Simulation summary

L12 Pt3Ag (Pm-3m), +2.25% uniaxial strain along [111] / PET-MAD-S 1.6 (machine-learned potential) / atomic volume: 15.8 Å3/atom; vs lab value: unstrained Pt3Ag (Pm-3m): volume = 14.83 Å³/atom (diffraction)
NiMgAs (F-43m, no. 216) / mBEEF / atomic volume: 15.5 Å3/atom
Ca<sub>3</sub>STe<sub>2</sub> (P-3m1, no. 164) / DFT (LDA) / atomic volume: 27.2 Å3/atom
4H-Ge / GFN1-xTB (tight binding) / atomic volume: 24.4 Å3/atom; vs lab value: Ge (Fd-3m): volume = 22.64 Å³/atom (298 K, diffraction)
Mn<sub>3</sub>Pt<sub>5</sub> (P4/mmm, no. 123) / r²SCAN+rVV10 (remark: not the ground state) / atomic volume: 14.8 Å3/atom
KO2Cl (Cmcm) / DFT-r2SCAN / atomic volume: 17.7 Å3/atom; vs lab value: volume = 18.07 Å³/atom (293 K, diffraction)
FeRhPtNi (Pmmm) / SevenNet-0 (machine-learned potential) / atomic volume: 13.1 Å3/atom
Co3Ni2Si5 (P4/mmm) / PET-OMat-S (machine-learned potential) / atomic volume: 10.9 Å3/atom